DFT results

W₂O₃(BO₃)₂ (Pc) by r²SCAN -> ΔEf -2.36 eV per atom
Ra2ZnF6 (Fm-3m) by HSE -> ΔEf -3.39 eV per atom
LaZnSbO (P4/nmm) by HSE -> mean atomic volume 21.5 Å³/atom
SrAu₂O₄ (I4₁/a) by r²SCAN -> shear modulus 45 GPa, Young's modulus 119 GPa
CsSnF₃ (R3c) by r²SCAN+rVV10 -> mean atomic volume 22.1 Å³/atom [experimental value: CsSnF3 (P21/c): volume 22.72 Å³/atom (296 K, diffraction)]
Hf₂ON₂ (Immm) by r²SCAN (remark: without LO-TO splitting) -> top zone-centre optical mode 677 cm-1
CaMg₄B (P3̄m1), wavelength: 633, thickness: 10 by PBEsol, from the optical spectrum -> conduction-electron plasma energy 4.98 eV
Ce2RuN4 (I4/mmm) by r²SCAN (remark: the magnetic order is undecided) -> maximum local magnetic moment 0.06 Bohr magnetons, μ_0M_s 0.03 T, Fermi-level spin polarization magnitude 13 %, energy by which FM order is favored over the best competing order 0.0 meV per magnetic atom
Zr₃Nb₂Ge₃B (Cmc2₁) by r²SCAN -> D_calc 7.29 g/cm^3, E_compound − E_competing phases 286 meV per atom, cohesive energy of the solid 5.90 eV per atom, density of states at the Fermi level 0.46 per eV per atom
CuHgTeI (R3m) by r²SCAN+rVV10 -> mean atomic volume 31.5 Å³/atom
ordered In₀.₂Al₀.₈Sb (Imm2) by r²SCAN+rVV10 with independent particles and r²SCAN+rVV10's gap, where absorption reaches 1 per μm (remark: by direct transitions alone, 0.42 eV above the indirect gap) -> absorption onset (α = 1 μm⁻¹) 1.70 eV
Ba₂SbCl (R3̄m) by r²SCAN+rVV10 -> mean atomic volume 38.9 Å³/atom